Simulation summary

Rb3LaI6 [C2/m]
functional: optB88-vdW
theoretical E_gap: 3.42 eV

C2H6Zn [P21/c], P = 2 GPa
functional: HSE06+D3
theoretical E_gap: 5.36 eV

CdCaBaP2 [Cmc21]
functional: M11
theoretical E_gap: 6.03 eV

ScYO4 [Cm], P = 6 GPa
functional: HSE
theoretical E_gap: 5.46 eV

CdCa2TeO6 [R3]
functional: r²SCAN+D4
theoretical E_gap: 2.80 eV
measured: CdCa2TeO6 (P21/c): band gap = 3.9 eV (powder, diffuse reflectance)

SnZnAu2S4 [I-42m]
functional: PBEsol+D3(BJ)
theoretical E_gap: 0.00 eV

CsRb2KH4 [P4/mmm], -4.5% biaxial strain in the (001) plane
functional: HSE
theoretical E_gap: 3.14 eV

ZnZr3N [Pm-3m], same cell size and shape as Ti3ZnN
functional: HSE
theoretical E_gap: 0.00 eV

Sn4Mn [Im-3m]
functional: PBEsol+SOC
theoretical E_gap: 0.00 eV

α-germanium selenide [Pnma], +1% strain applied along the [010] axis
functional: HSE
theoretical E_gap: 1.49 eV
measured: unstrained GeSe (Pnma): band gap = 1.0 eV (single crystal, optical absorption)

GaRh5CoMo [Pmmm]
functional: HSEsol
theoretical E_gap: 0.00 eV

In4N2PAs [Pm], applied [010]–[001] shear of +4.5%
functional: MS-PBEl
theoretical E_gap: 0.00 eV

La3PS2 [Immm]
functional: HSE
theoretical E_gap: 0.00 eV

La4SeS3Cl4 [Pm]
functional: GW (G0W0 from HSE06)
theoretical E_gap: 3.01 eV

Na2ZrO3 (sodium zirconate) [Cmmm]
functional: HSE
theoretical E_gap: 4.86 eV

RbKH2F4 [I422], P = 4 GPa
functional: PBE0
theoretical E_gap: 10.28 eV

GaInS2 [Pmn21]
functional: r²SCAN0
theoretical E_gap: 3.61 eV

SnPd2Ba [C2/m]
functional: HSE
theoretical E_gap: 0.00 eV

ZnBa2Ge [Fm-3m], same cell size and shape as Ba2ZnSn
functional: MS1
theoretical E_gap: 0.00 eV

HgRuMo [I4mm], same cell size and shape as MoRuAu
functional: HSE12s
theoretical E_gap: 0.00 eV

Zr4Mo [I4/m], on the lattice of Ti4Mo
functional: HSE
theoretical E_gap: 0.00 eV

IrLu2MgO6 [R-3]
functional: MS-B86bl
theoretical E_gap: 0.00 eV

Ag4Zr [I4/m]
functional: HISS
theoretical E_gap: 0.00 eV

ZnBe2Se3 [Cc]
functional: HSE
theoretical E_gap: 3.56 eV